4H-GaSe, freestanding sheet, layer count 2
functional: GLLB-SC
hole effective mass (harmonic mean over directions): 2.687 m_e

full-Heusler TiCo2Sn, (110) surface plane, 6.5 Å thick film
functional: DFT (PBE)
net spin moment: 0.01 μB/atom

SnPt2S2Se4 in C2, No. 5, freestanding sheet, 1-layer
functional: PET-MAD-S 1.6+D3(BJ) (machine-learned potential)
E_f: -0.39 eV atom⁻¹

sudovikovite (PtSe2), freestanding sheet, layer count 3
functional: r2SCAN+D3(BJ)
conduction band minimum below the vacuum level: 4.73 eV

Cd2Sn3O8 in C2/m, No. 12, (110) surface plane, 10.9 Å thick film
functional: DFT (PBEsol)
remark: doubtful: it includes the strain energy of another functional's geometry
surface energy γ: 1.06 J/m²

epsilon-MoO3, freestanding sheet, 1-layer
functional: vdW-DF2
cleavage energy E_cl: 0.39 J/m²

Fe2CoPd in P4/mmm, No. 123, (110) surface plane, 3.9 Å thick film
functional: DFT (PBE)
electron work function: 4.64 eV

TlI in Cmcm, sheet, 2 layers
functional: r2SCAN+rVV10
ionization potential (IP): 5.33 eV
expt.: TlI (Cmcm): ionisation energy 5.6 eV (photoelectric emission)

W3MoS8 in P-6m2, neutral S vacancy (site 1 of 4), 48-atom cell, from the pure elements
functional: r2SCAN+D3(BJ)-ATM
defect formation enthalpy ΔH_f: 3.52 eV

ScCu3In2O6 in C2/m
functional: HSE06 hybrid DFT
calculated bandgap: 2.41 eV

Sr2ZnWO6 in P21/c, (010) surface, 11.2 Å film
functional: r2SCAN meta-GGA
calculated E_g (direct): 2.507 eV

In4O3Te3 in Cm, No. 8, (010) surface plane, 8.3 Å thick film
functional: DFT (PBEsol)
calculated E_g (direct): 0.905 eV

galena (PbS) in Fm-3m, No. 225, (001) surface plane, 15.0 Å thick film
functional: DFT (PBEsol)
conduction band minimum below the vacuum level: 3.63 eV
expt.: PbS (Fm-3m): electron affinity 4.6 eV (300 K)

Hf3TiN4 in Cmmm, No. 65, point defect W_Hf (site 1 of 2), W doping level: 16.7%
functional: r2SCAN meta-GGA
electronic density of states near the Fermi level (within about 0.4 eV): 0.313 states/eV per atom

Ga2AlAs3 in P3m1, (11-20) surface, 6.0 Å film
functional: HSE06@PBE
calculated E_g (direct): 1.267 eV

SnSi7 in Cm, No. 8, point defect Ga_Si (site 1 of 7), Ga doping level: 14.3%
functional: DFT (PBEsol)
remark: doubtful
mean distance between the dopant and its 4 nearest neighbours: 2.485 angstrom
volume change per atom: 1.840 %

chalcopyrite CuGaSe2, point defect Ge_Ga, substituted fraction x = 1/8
functional: DFT (PBE)
a-axis length: 5.695 angstrom
unit-cell edge length c: 11.32 angstrom
mean distance between the dopant and its 4 nearest neighbours: 2.582 angstrom
volume change per atom: 1.062 %

In2Ga2Se3Te in P3m1, Mn substituting for In (site 1 of 2), 1 in 8
functional: rSCAN
maximum local spin moment: 4.024 Bohr magnetons

β-Si3N4 in P63/m, No. 176, point defect C_N (site 2 of 2), substituted fraction x = 1/16
functional: DFT (PBEsol)
substitutional energy: 3.89 eV

W4Ge3Si5 in Amm2, No. 38, point defect As_Ge (site 2 of 3), substituted fraction x = 1/6
functional: DFT (PBEsol)
substitutional energy: 0.41 eV

TiO2(B), (001) surface plane, 6.3 Å thick film
functional: r2SCAN meta-GGA
ionization potential (IP): 7.19 eV
expt.: TiO2 (P42/mnm): ionisation energy 7.36 eV (single crystal, (001) face, photoelectron spectroscopy)

B3N2As in Imm2, No. 44, (100) surface plane, 8.6 Å thick film
functional: BLYP
conduction band minimum below the vacuum level: 3.83 eV

Cd2SSe in P3m1, No. 156, (11-20) surface plane, 10.5 Å thick film
functional: LAK
remark: doubtful: it includes the strain energy of another functional's geometry
surface energy γ: 0.41 J/m²

hexagonal GeO2
functional: SevenNet-l3i5 (machine-learned potential)
cell volume per atom: 14.4 Å3/atom
expt.: volume 13.54 Å³/atom (298 K, diffraction)

In2SeS in P-3m1, No. 164, freestanding sheet, 1-layer
functional: PBE+D3(BJ)
remark: doubtful
ionization potential (IP): 6.30 eV

NbW2MoS8 in Pmm2, neutral S-on-W antisite (site 1 of 2), 24-atom cell
functional: PBE+D3(BJ)
electronic density of states near the Fermi level (within about 0.4 eV): 0.189 states/eV per atom

Ni2Cu in I4/mmm, (100) surface, 6.2 Å film
functional: DFT (PBEsol)
electronic density of states near the Fermi level (within about 0.2 eV): 1.447 states/eV per atom
spin polarization near the Fermi level: -71.05 %
maximum local spin moment: 0.680 Bohr magnetons

SnSiO4 in Cmmm, No. 65, (010) surface plane, 9.6 Å thick film
functional: PBE0@PBE
ionization potential (IP): 8.64 eV

RuRhO4 in P21/c, No. 14, (001) surface plane, 7.7 Å thick film
functional: DFT (PBE)
surface energy γ: 1.31 J/m²

SnSi3Ge4 in Pmm2, No. 25, neutral point defect V_Ge (next to 4 Si), 32-atom supercell, referenced to the pure elements
functional: DFT (PBEsol)
defect formation enthalpy ΔH_f: 3.53 eV

WHfSe4 in Cm, No. 8, freestanding sheet, 1-layer
functional: r2SCAN+D3(BJ)
cleavage energy E_cl: 0.42 J/m²

NaLiN2O6 in R-3, No. 148
functional: DFT (PBE)
v_t (polycrystal): 2.792 km/s
Debye temperature from elastic constants: 410.6 K